First-principles data

* chalcopyrite CuAlTe<sub>2</sub>, -3% equibiaxial strain in (100): HSE06 hybrid DFT (remark: without LO-TO splitting) ω<sub>max</sub>(Γ) 333 cm^-1
* anti-ThCr2Si2-type Gd<sub>2</sub>BiO<sub>2</sub>: DFT (PBEsol) (remark: without LO-TO splitting) ω<sub>max</sub>(Γ) 505 cm^-1
* MnPt<sub>5</sub> [Cmmm]: SevenNet-0 (machine-learned potential) (remark: without LO-TO splitting) ω<sub>max</sub>(Γ) 168 cm^-1
* Pd4InGaAl4 [C2/m], at 3 GPa: MACE-MPA-0 (machine-learned potential) (remark: without LO-TO splitting) ω<sub>max</sub>(Γ) 323 cm^-1
* Ba<sub>3</sub>Lu<sub>2</sub>O<sub>7</sub> [I4/mmm], pressure: 3 GPa: r2SCAN meta-GGA (remark: without LO-TO splitting) ω<sub>max</sub>(Γ) 564 cm^-1
* In<sub>2</sub>Te [C2/m]: DFT-LDA (remark: doubtful; without LO-TO splitting) ω<sub>max</sub>(Γ) 116 cm^-1
* VCrPt<sub>4</sub> [Pmmm], under uniaxial strain of +1.5% in the [010] direction: DFT (PBEsol) (remark: without LO-TO splitting) ω<sub>max</sub>(Γ) 244 cm^-1
* Ti5Fe [P4/mmm]: PET-OMat-S (machine-learned potential) (remark: without LO-TO splitting) ω<sub>max</sub>(Γ) 305 cm^-1
* LiYSe<sub>2</sub> [I4<sub>1</sub>/amd], in the LiYS<sub>2</sub> lattice: r2SCAN meta-GGA (remark: without LO-TO splitting) ω<sub>max</sub>(Γ) 256 cm^-1
* Au<sub>2</sub>HgSiS<sub>2</sub>Se<sub>2</sub> [C2], in the Ag<sub>2</sub>HgSiS<sub>2</sub>Se<sub>2</sub> lattice: r2SCAN meta-GGA (remark: without LO-TO splitting) ω<sub>max</sub>(Γ) 474 cm^-1
* Ta<sub>5</sub>Nb<sub>2</sub> [R-3m]: PET-OMAD-S (machine-learned potential) (remark: without LO-TO splitting) ω<sub>max</sub>(Γ) 181 cm^-1
* RaAuSeF [P4/nmm], -1% biaxial strain in the (110) plane: r2SCAN meta-GGA (remark: without LO-TO splitting) ω<sub>max</sub>(Γ) 248 cm^-1
* In<sub>2</sub>Ga<sub>3</sub>P<sub>2</sub>As<sub>3</sub> [Imm2], -2% equibiaxial strain in (001): r2SCAN meta-GGA (remark: without LO-TO splitting) ω<sub>max</sub>(Γ) 361 cm^-1
* Ruddlesden-Popper K<sub>3</sub>Zn<sub>2</sub>F<sub>7</sub>, +2.4% equibiaxial strain in (100): DFT (PBEsol) (remark: without LO-TO splitting) ω<sub>max</sub>(Γ) 443 cm^-1
* AuGa<sub>5</sub>Te<sub>8</sub> [P-42m]: PET-OMat-S (machine-learned potential) (remark: without LO-TO splitting) ω<sub>max</sub>(Γ) 219 cm^-1
* LiVCoAl [F-43m], under biaxial strain of +2.4% in the (001) plane, other dimensions fixed: r2SCAN meta-GGA (remark: without LO-TO splitting) ω<sub>max</sub>(Γ) 511 cm^-1
* BaTiO3 [Amm2], +4.5% shear strain between [010] and [001]: DFT (PBEsol) (remark: without LO-TO splitting) ω<sub>max</sub>(Γ) 536 cm^-1; vs expt.: unstrained BaTiO3 (Amm2): highest zone-centre phonon 532 cm⁻¹ (Raman scattering)
* Co3PtGeSi3 [R3], on the lattice of Co3NiGeSi3: r2SCAN meta-GGA (remark: without LO-TO splitting) ω<sub>max</sub>(Γ) 439 cm^-1
* CuInPbTe<sub>3</sub>Se [P1]: PET-OMAD-S (machine-learned potential) (remark: without LO-TO splitting) ω<sub>max</sub>(Γ) 199 cm^-1
* Ni<sub>6</sub>SiAs [P4/mmm]: HSE06 hybrid DFT (remark: without LO-TO splitting) ω<sub>max</sub>(Γ) 323 cm^-1
* Ba<sub>2</sub>FeAuN [P4/mmm]: DFT (PBEsol) (remark: without LO-TO splitting) ω<sub>max</sub>(Γ) 759 cm^-1
* Rh<sub>2</sub>PtInB [P4/mmm]: MACE-MPA-0 (machine-learned potential) (remark: without LO-TO splitting) ω<sub>max</sub>(Γ) 564 cm^-1
* MgCdPd<sub>3</sub>Si [R3m], under uniaxial strain of +1.6% in the [1-100] direction: r2SCAN meta-GGA (remark: without LO-TO splitting) ω<sub>max</sub>(Γ) 348 cm^-1
* ordered Ge<sub>0.75</sub>Si<sub>0.25</sub> [R-3m]: r2SCAN meta-GGA (remark: without LO-TO splitting) ω<sub>max</sub>(Γ) 470 cm^-1
* CrB-type ScSi [Cmcm], -3% uniaxial strain along [010], other dimensions held: GAM (remark: without LO-TO splitting) ω<sub>max</sub>(Γ) 493 cm^-1
* NaP<sub>3</sub> [I4/mcm]: r2SCAN meta-GGA (remark: without LO-TO splitting) ω<sub>max</sub>(Γ) 799 cm^-1
* InAlSe<sub>2</sub>Te [Cm]: HSE06+D3(BJ) (remark: without LO-TO splitting) ω<sub>max</sub>(Γ) 334 cm^-1
* Sr<sub>3</sub>Al<sub>2</sub>As<sub>4</sub> [C2/c]: r²SCAN+D3(BJ) (remark: without LO-TO splitting) ω<sub>max</sub>(Γ) 353 cm^-1
* Ag2HgPbTe4 [I-42m]: DFT-LDA (remark: without LO-TO splitting) ω<sub>max</sub>(Γ) 160 cm^-1
* BiTaO<sub>4</sub> [I4<sub>1</sub>/a]: HSE06 hybrid DFT (remark: without LO-TO splitting) ω<sub>max</sub>(Γ) 822 cm^-1
* La<sub>4</sub>Cd<sub>3</sub>Ga [R-3m], in the La<sub>4</sub>Zn<sub>3</sub>Ga lattice: PET-OMAD-S (machine-learned potential) (remark: without LO-TO splitting) ω<sub>max</sub>(Γ) 148 cm^-1
* TaPd<sub>2</sub> [Immm], under biaxial strain of -2.25% in the (100) plane, other dimensions fixed: DFT (PBEsol) (remark: without LO-TO splitting) ω<sub>max</sub>(Γ) 234 cm^-1